Calculated properties

According to PBEsol, CdTiTeO6 in P-31c, trigonal has an enthalpy of formation of -1.8 eV/atom.

According to PET-OMAD-S (machine-learned potential), BaZnIn in C2/m has an enthalpy of formation of -0.3 eV/atom.

According to PBEsol, In5Al2N3As4 in R3m, rhombohedral has an enthalpy of formation of 0.0 eV/atom.

At the LDA level, CuIn3Bi3 in Fmm2 (remark: doubtful: it includes the strain energy of another functional's geometry) shows an enthalpy of formation of 0.1 eV/atom.

According to mBEEF, Hg4ZnSeTe4 in R3m, rhombohedral (remark: doubtful: it includes the strain energy of another functional's geometry) has an enthalpy of formation of -0.3 eV/atom.

At the RPA@r2SCAN level, Ca2TaO4 in I4/mmm shows an enthalpy of formation of -3.0 eV/atom.

According to r2SCAN, KLaZrSnO6 in P-42_1m, tetragonal has an enthalpy of formation of -3.0 eV/atom.

At the WC level, ScRhAuSn in I-4m2, tetragonal (remark: doubtful: it includes the strain energy of another functional's geometry) shows an enthalpy of formation of -0.7 eV/atom.

At the vdW-DF3-opt1 level, AgH4C2N3S2 in P21/c (remark: doubtful: it includes the strain energy of another functional's geometry) shows an enthalpy of formation of -0.1 eV/atom.

At the RPA@r2SCAN level, MoCr5 in Cmmm, orthorhombic shows an enthalpy of formation of 0.1 eV/atom.

At the PET-OMat-S (machine-learned potential) level, Na6SnS4 in P6_3mc, hexagonal shows an enthalpy of formation of -0.9 eV/atom.

At the LDA level, MgGe2 in P6/mmm, hexagonal shows an enthalpy of formation of 0.0 eV/atom.

At the RPA@r2SCAN level, rock-salt zinc telluride in Fm-3m, cubic shows an enthalpy of formation of -0.3 eV/atom. Experiment gives ZnTe (F-43m) a formation enthalpy of -119.3 kJ/mol (298 K).

At the PET-OMAD-S (machine-learned potential) level, Sr2GaTe4 in P2_1/m, monoclinic shows an enthalpy of formation of -1.0 eV/atom.

At the vdW-DF2 level, titanium(IV) sulfide in P6_3/mmc, hexagonal shows an enthalpy of formation of -1.3 eV/atom. When TiS2 (P-3m1) is measured, the formation enthalpy is -407 kJ/mol (powder, thermochemical tables of Kubaschewski et al.).

According to HSE06, Ca3Au2Zn2Sb4 in P-3m1 (remark: doubtful: it includes the strain energy of another functional's geometry) has an enthalpy of formation of -0.7 eV/atom.

According to r2SCAN, Na2NbVS4 in P-6m2, hexagonal has an enthalpy of formation of -1.3 eV/atom.

At the r2SCAN+rVV10 level, SnZnSe2 in P6_3mc, hexagonal shows an enthalpy of formation of -0.5 eV/atom.

At the PET-OMat-S (machine-learned potential) level, monoclinic copper germanium sulfide in Cc, monoclinic shows an enthalpy of formation of -0.3 eV/atom. When it is measured, the formation enthalpy is -213.7 kJ/mol, or -0.3691 eV/atom (298 K, EMF with Cu4RbCl3I2 solid electrolyte).

According to PBEsol, Sr2PtZn in R3m, rhombohedral has an enthalpy of formation of -0.6 eV/atom.

According to HSE06, Ge3SnC4 in Pm, monoclinic (remark: doubtful: it includes the strain energy of another functional's geometry) has an enthalpy of formation of 1.0 eV/atom.

At the r2SCAN+rVV10 level, Sc5Pt4Ga in P4/mmm, tetragonal (remark: doubtful: it includes the strain energy of another functional's geometry) shows an enthalpy of formation of -1.2 eV/atom.

At the r2SCAN+D3(BJ) level, ZnSiO3 in Cmcm (remark: doubtful: it includes the strain energy of another functional's geometry) shows an enthalpy of formation of -2.2 eV/atom. In experiments on ZnSiO3 (phase not stated), the formation enthalpy is -2.555 eV/atom (298 K).

According to BLYP, TaMo2 in Fd-3m, cubic (remark: doubtful: it includes the strain energy of another functional's geometry) has an enthalpy of formation of 0.1 eV/atom.